formula, space group, system, observed, functional, remark, result
Au, Fm-3m, -, "shear modulus = 27 GPa, Young's modulus = 81 GPa (fcc), C11 = 189 GPa (fcc), C12 = 162 GPa (cubic, 298 K), C44 = 42 GPa (fcc)", PBE, -, average DOS within approximately ±0.4 eV of the Fermi level 0.312 states/eV per atom; polycrystalline shear modulus in the Voigt-Reuss-Hill approximation 18.60 GPa; modulus of elasticity (Hill average) 53.44 GPa; elastic tensor component C11 155.0 GPa; elastic tensor component C12 133.0 GPa; elastic tensor component C44 26.44 GPa
trigonal Nb6C5N, P-31m, -, -, WC, -, average DOS within approximately ±0.4 eV of the Fermi level 0.422 states/eV per atom
fcc Ni, -, "substitutional Pd, 1/27 substitution", -, PBE, -, average DOS within approximately ±0.4 eV of the Fermi level 1.531 states/eV per atom; spin polarization near EF -68.91 %; total spin magnetic moment of the cell 17.24 μ_B; maximum site-projected spin moment 0.670 μ_B
Ru2RhPt, Pmm2, "Au substituting for Ru (next to 2 Pt, 4 Rh and 6 Ru), 6.25% Au", -, PBE, -, average DOS within approximately ±0.4 eV of the Fermi level 1.252 states/eV per atom
hexagonal Nb2CP, P63/mmc, "Ta substitutional on Nb, 1/16 substitution", -, rev-vdW-DF2, -, average DOS within approximately ±0.4 eV of the Fermi level 0.341 states/eV per atom
cubic BaHg, Pm-3m, "Cd substitutional on Hg, 1/16 substitution", -, PBE, -, average DOS within approximately ±0.4 eV of the Fermi level 0.798 states/eV per atom
trigonal Sn3Ge5CSi3, P3m1, "Al substitutional on Ge (site 5 of 5), x_Al = 6.67%", -, r2SCAN+rVV10, -, average DOS within approximately ±0.4 eV of the Fermi level 0.092 states/eV per atom
trigonal W2MoVS8, P3m1, -, -, r2SCAN+rVV10, -, average DOS within approximately ±0.4 eV of the Fermi level 0.102 states/eV per atom; spin polarization near EF -39.65 %; maximum site-projected spin moment 0.963 μ_B
breithauptite (NiSb), P63/mmc, "neutral vacancy on the Ni sublattice, 48-site supercell", -, r2SCAN, -, average DOS within approximately ±0.4 eV of the Fermi level 0.506 states/eV per atom
Ge-I, -, -, -, AM05, -, average DOS within approximately ±0.4 eV of the Fermi level 0.030 states/eV per atom
tetragonal RuCoAl2, I4/mmm, "Pt substitutional on Ru, x_Pt = 25%", -, PW91, doubtful, average DOS within approximately ±0.4 eV of the Fermi level 0.318 states/eV per atom
TaWO4, Cmmm, "Br substituting for O (next to 2 Ta and 1 W), 25% Br", -, SCAN, -, average DOS within approximately ±0.4 eV of the Fermi level 0.383 states/eV per atom
trigonal Hf2SSe2Te, P3m1, "neutral vacancy on the Hf sublattice (next to 3 Se and 3 Te), 24-site supercell", -, PBE+D3(BJ), doubtful, average DOS within approximately ±0.4 eV of the Fermi level 0.253 states/eV per atom
monoclinic Ag5CuSn2, Pm, "In substitutional on Sn (site 2 of 2), 1/8 substitution", -, r2SCAN, -, average DOS within approximately ±0.4 eV of the Fermi level 0.247 states/eV per atom
orthorhombic PtPdGe2(100) surface, Pmn21, 3.7 Å thick layer, -, PBE, -, average DOS within approximately ±0.4 eV of the Fermi level 0.389 states/eV per atom
trigonal In2PSb, P3m1, "neutral vacancy on the In sublattice (next to 1 P and 3 Sb), 36-site supercell", -, PBEsol, doubtful, average DOS within approximately ±0.4 eV of the Fermi level 0.200 states/eV per atom
rock salt SnAs, Fm-3m, "neutral Sn antisite on the As site, 32-site supercell", -, LDA, -, average DOS within approximately ±0.4 eV of the Fermi level 0.374 states/eV per atom
tetragonal Si4Ge3C, P-42m, "neutral vacancy on the Ge sublattice (site 2 of 2), 32-atom supercell at -3% (001) epitaxial strain", -, r2SCAN, -, average DOS within approximately ±0.4 eV of the Fermi level 0.202 states/eV per atom
rhombohedral Ta3Nb2C5, R-3m, "Hf substitutional on Nb, x_Hf = 25%", -, LDA, -, average DOS within approximately ±0.4 eV of the Fermi level 0.307 states/eV per atom
GeSi2C2Sn, P3m1, -, -, r2SCAN+D3(BJ), -, average DOS within approximately ±0.4 eV of the Fermi level 0.117 states/eV per atom
Ti5S8, C2/m, "N substituting for S (site 2 of 3), 1 in 16", -, PBEsol, -, average DOS within approximately ±0.4 eV of the Fermi level 0.506 states/eV per atom
cubic VCoSb, F-43m, "neutral vacancy on the vanadium sublattice, 24-site supercell", -, PBEsol, doubtful, average DOS within approximately ±0.4 eV of the Fermi level 0.625 states/eV per atom; spin polarization near EF 61.00 %
monoclinic Hf2ZrScSi2Ge2, Pm, -, -, r2SCAN, -, average DOS within approximately ±0.4 eV of the Fermi level 0.367 states/eV per atom
hexagonal TaPbSe2, P-6m2, "W substitutional on Ta, x_W = 11.1%", -, PBEsol, doubtful, average DOS within approximately ±0.4 eV of the Fermi level 0.323 states/eV per atom